DFT results

CuGaO2 (Cmmm), started as Cmmm (form 1) by PBE+D4 → largest on-site spin moment 0.070 μB
epsilon-LiV2O5 by HSEsol → largest on-site spin moment 0.407 μB
Ta3VS10 (P4mm), at 1 GPa by DFT-PBE (remark: doubtful) → largest on-site spin moment 0.743 μB
Sr2MnTi2O7 (P-42_1m) by DFT-r2SCAN → largest on-site spin moment 4.430 μB
SbFeO3 (R3c), -0.5% biaxial strain in the (0001) plane by LDA+U → largest on-site spin moment 4.218 μB
ZrFe4As2 (P4_2/mnm) by DFT-PBE → largest on-site spin moment 1.760 μB
Mn11ZnO16 (C2) by PBE+U → largest on-site spin moment 4.560 μB
ilmenite-type MnGeO3 (R-3), -2% uniaxial strain along [0001] by DFT-PBEsol → largest on-site spin moment 4.278 μB, strain energy per atom 2.619 meV atom⁻¹, uniaxial stress (tension positive) -3.793 GPa [measured: unstrained MnGeO3 (R-3): ordered moment = 4.6 μB (for Mn, 4.2 K, time-of-flight neutron powder diffraction)]
MnP-type FeP (Pnma), +3% biaxial strain in the (001) plane by DFT-PBEsol → largest on-site spin moment 0.645 μB, strain energy per atom 24.43 meV atom⁻¹, average in-plane stress (σxx + σyy)/2 (tensile > 0) 11.30 GPa [measured: unstrained FeP (Pnma): ordered moment = 0.46 μB (for Fe, 4.2 K, Fe I site)]
TiReS2Se2 (P-6m2), -1.5% biaxial strain in the (0001) plane by LAK (remark: doubtful) → largest on-site spin moment 0.818 μB
CaCdCr2O6 (Pmc21) by DFT-r2SCAN → largest on-site spin moment 2.150 μB
ordered Ta0.5Nb0.5Co2 (P-6m2), +2.4% biaxial strain in the (0001) plane, other dimensions held by DFT-PBEsol (remark: doubtful) → largest on-site spin moment 1.154 μB
NaV4O8 (C2/m) by PBE+U → largest on-site spin moment 1.850 μB
NdOCl (Cmme), +2% uniaxial strain along [100] by DFT-PBE → largest on-site spin moment 2.826 μB, strain energy per atom 2.468 meV atom⁻¹, uniaxial stress (tension positive) 2.218 GPa
BaVF5 (Pmma) by PBE+U → largest on-site spin moment 1.900 μB
HgMnTe2 (Cm), on the lattice of CdMnTe2 by DFT-HSE06 → largest on-site spin moment 4.417 μB
lacunar spinel Mo4GaSe8 by DFT-PBE → largest on-site spin moment 0.210 μB
SrAsFeReO6 (R3), on the lattice of SrAsFeMnO6 by DFT-PBE → largest on-site spin moment 3.496 μB
HfCo2P12 (C2/c) by DFT-PBE → largest on-site spin moment 0.000 μB
Sr2RuMnO6 (I4/m) by DFT-r2SCAN → largest on-site spin moment 3.600 μB
Li2CoCl4 (Cmmm), -4.5% biaxial strain in the (001) plane, other dimensions held by DFT-PBEsol → largest on-site spin moment 2.432 μB [measured: Li2CoCl4 (Cmmm): ordered moment = 2.19 μB (for Co, in a crystal that orders only below 7 K, at 3.5 K, by neutron diffraction, on a powder)]
LiMnAsO4 (I-4), -1.6% uniaxial strain along [001] by DFT-PBE → largest on-site spin moment 4.425 μB, strain energy per atom 0.296 meV atom⁻¹, uniaxial stress (tension positive) -0.374 GPa
Cs3V2O2F7 (C2/c) by PBE+U → largest on-site spin moment 1.060 μB
Sr2PbMnO6 (P-3m1) by DFT-PBE (remark: not the ground state) → largest on-site spin moment 2.821 μB
NaSbVO4 (P4322) by DFT-r2SCAN → largest on-site spin moment 1.780 μB
Cr5Co10In4Bi (R-3m) by DFT-PBE → largest on-site spin moment 2.310 μB
MnZnSe2 (R3m) by DFT-r2SCAN (remark: not the ground state) → largest on-site spin moment 4.349 μB
HfVTi2O8 (Cmm2) by DFT-HSE06 → largest on-site spin moment 0.805 μB
AgCuCr2Se4 (Cm), +3% biaxial strain in the (001) plane, other dimensions held by DFT (LDA) → largest on-site spin moment 2.895 μB, strain energy per atom 21.55 meV atom⁻¹, average in-plane stress (σxx + σyy)/2 (tensile > 0) 5.812 GPa
CsNiInF6 (Imma) by DFT-r2SCAN → largest on-site spin moment 1.760 μB
alpha-CoSO4, spins alternating (001) planes by DFT-r2SCAN → largest on-site spin moment 2.721 μB [measured: CoSO4 (CrVO4 type, Cmcm): ordered moment = 3.3 μB (for Co)]
La2ScFeO6 (P4/mmm) by DFT-PBE (remark: doubtful) → largest on-site spin moment 2.176 μB